## Bi2InS4Cl (C2/m)
mBEEF results
remark: doubtful: it includes the strain energy of another functional's geometry
E$_{form}$: -0.55 eV atom⁻¹

## tetragonal Rb$_2$Te (P4/nmm)
PBEsol+D3 results
E$_{form}$: -1.09 eV atom⁻¹

## trigonal CGeSi$_4$ (P3m1)
PET-OMAD-S (machine-learned potential) results
E$_{form}$: 0.26 eV atom⁻¹

## rhombohedral Al$_2$ZnGeO$_6$ (R3)
r²SCAN results
E$_{form}$: -2.51 eV atom⁻¹

## BaSrGe4Sb4 (P2/m)
PET-OMAD-S (machine-learned potential) results
remark: doubtful: it includes the strain energy of another functional's geometry
E$_{form}$: -0.30 eV atom⁻¹

## SrHfSi₂O₇ (Cmcm)
GGA-PBEsol results
E$_{form}$: -3.09 eV atom⁻¹

## ε-InSe (P$\bar{6}$m2)
PET-OMAD-S+D3(BJ) (machine-learned potential) results
E$_{form}$: -0.43 eV atom⁻¹
experimental value: InSe (R3m): formation enthalpy = -118 kJ/mol, or -0.6114 eV/atom (powder, 298 K, standard enthalpy from Barin's thermochemical tables)

## ZrZnAl2 (P4/mmm)
GGA-PBEsol results
E$_{form}$: -0.50 eV atom⁻¹

## orthorhombic Pt$_3$Pd$_3$Ge$_2$Si (Amm2)
WC results
remark: doubtful: it includes the strain energy of another functional's geometry
E$_{form}$: -0.56 eV atom⁻¹

## rhombohedral LiBiSSe (R3m)
r²SCAN results
E$_{form}$: -0.84 eV atom⁻¹

## rhombohedral AgAlS$_2$ (R3m)
PET-MAD-S 1.6 (machine-learned potential) results
E$_{form}$: -0.85 eV atom⁻¹

## orthorhombic Mg$_2$Zn$_2$S$_3$Te (Cmmm)
HSE06 results
E$_{form}$: -0.93 eV atom⁻¹